Simulation summary

Formula & Space group & Method & Volume per atom [A^3/atom] & observed \\
\hline
In$_2$AlBAs$_4$ & Amm2 & DFT-r2SCAN & 23.0 & - \\
Ga$_8$Sn & I4/mmm & DFT-r2SCAN & 19.1 & - \\
CaBiS$_2$Br & C2/m & MACE-MPA-0 (machine-learned potential) & 28.2 & - \\
AgCuS (silver copper sulfide) & Pnma & PET-OMat-S (machine-learned potential) & 18.2 & AgCuS (Pmc21): volume 17.58 Å³/atom (13 K, diffraction) \\
rhombohedral KO$_3$I & - & DFT-PBEsol & 17.0 & KO3I (P1): volume 17.76 Å³/atom (diffraction) \\
Zr$_2$MoO$_6$ & C2/m & DFT-r2SCAN & 11.3 & - \\
CoPt3Ni3 & Imm2 & PET-OMat-S (machine-learned potential) & 13.1 & - \\
BaLa$_3$ & P4/mmm & DFT-PBEsol & 37.6 & - \\
LaCrCl$_3$F$_3$ & Fmm2 & DFT-PBEsol & 24.3 & - \\
pyrite-type ruthenium dioxide & - & MACE-MPA-0 (machine-learned potential) & 10.0 & RuO2 (P42/mnm): volume 10.46 Å³/atom (diffraction) \\
Hg$_2$Zn$_2$SeTe$_3$ & P3m1 & DFT-PBEsol & 29.8 & - \\
AuAg$_5$ & P4/mmm & PET-OMAD-S (machine-learned potential) & 16.6 & - \\
Nb$_3$TeCl$_7$ & P$\bar{3}$m1 & r2SCAN+rVV10 & 23.6 & - \\
Ba$_3$IrO$_7$ & P4/mbm & SevenNet-0 (machine-learned potential) & 16.3 & - \\
BaSnS3 & Pnma & DFT-r2SCAN & 24.9 & - \\
Cs2BrClF12 & R-3 & DFT-HSE06 & 18.7 & - \\
MnFeB$_8$ & P2/m & DFT-r2SCAN & 7.2 & - \\
Mn$_3$Ge & P6$_3$/mmc & DFT-PBEsol & 11.5 & - \\
V$_4$N$_2$PAs & P$\bar{6}$m2 & DFT-r2SCAN & 11.3 & - \\
Ca$_2$IrRhO$_6$ & C2/m & DFT-r2SCAN & 11.3 & - \\
Ce$_2$InGe$_2$ & P4/mbm & DFT-PBEsol & 23.3 & volume 25.06 Å³/atom (diffraction) \\
Zr$_3$Ta$_3$NiGe$_2$ & P$\bar{6}$2m & DFT-PBEsol & 17.5 & - \\
NbWPtAl$_5$ & Pmm2 & PET-OMat-S (machine-learned potential) & 15.6 & - \\
AlSCl & P3m1 & vdW-DF-C09 & 23.0 & - \\